First-principles data

Calculations on tetragonal TiPbO$_{3}$ (+1% equibiaxial strain in (110)) with GW (G0W0 from LDA) yield a computed band-gap energy of 3.22 eV.

With GW (G0W0 from PBE), we obtain for LiBO2 [I-42d] (-1.5% uniaxial strain along [001], other dimensions held) a computed band-gap energy of 9.99 eV. In experiments on unstrained LiBO2 (P21/c), the optical gap is 7.56 eV (vacuum-UV transmission cutoff).

With GW (G0W0 from PBE), we obtain for wurtzite GaAs [P63mc] a computed band-gap energy of 0.91 eV. Experiment gives GaAs (phase not stated) a band gap of 1.43 eV (low-temperature grown).

With HSE06, we obtain for a sheet of InSe (+1% equibiaxial in-plane strain) a computed band-gap energy of 2.04 eV.

Calculations on KYCuO3 [Imm2] with r²SCAN yield a computed band-gap energy of 0.00 eV.

With HSE06, we obtain for W3MoSe4Te4 [Pmm2] (-3% uniaxial strain along [001], other dimensions held) a computed band-gap energy of 1.10 eV.

Calculations on FeCo [Imma] (Imma symmetry before relaxation) with PBE yield a computed band-gap energy of 0.00 eV. When FeCo (phase not stated) is measured, the band gap is 0 eV (metallic, no gap).

With GLLB-SC, we obtain for ordered In$_{0.25}$Ga$_{0.75}$P$_{0.75}$As$_{0.25}$ [Cm] (-3% equibiaxial strain in (001)) a computed band-gap energy of 1.61 eV.

Calculations on a sheet of SnTiS$_{4}$ with PBE+SOC yield a computed band-gap energy of 0.00 eV.

With AM05, we obtain for InGaAlN3 [P3m1] (at 3 GPa) a computed band-gap energy of 0.93 eV.

Calculations on Bi2STe2 [R3m] with HSE06@PBE yield a computed band-gap energy of 0.94 eV. Measurements on Bi2STe2 (R-3m) find a band gap of 0.22 eV (polycrystal, from the Seebeck coefficient against temperature).

With LDA, we obtain for GaScMgO$_{4}$ [R3m] ((0001) in-plane biaxial strain of +1.6%, no out-of-plane cell relaxation) a computed band-gap energy of 2.96 eV.

With HSE06@PBE, we obtain for beta-TaNO [P21/c] (-0.75% uniaxial strain along [100]) a computed band-gap energy of 3.26 eV. Experimentally, unstrained TaNO (P21/c) has a band gap of 2.5 eV.

With HSE06, we obtain for cubic SrTiO3 [Pm-3m] a computed band-gap energy of 3.13 eV. As measured, it has a band gap of 3.2 eV (cubic perovskite).

With r2SCAN+rVV10, we obtain for HfSnO$_{3}$ [R$\bar{3}$] (+3% equibiaxial strain in (0001)) a computed band-gap energy of 2.65 eV.

Calculations on FeMnSi [P6$_{3}$/mmc] with r²SCAN yield a computed band-gap energy of 0.00 eV.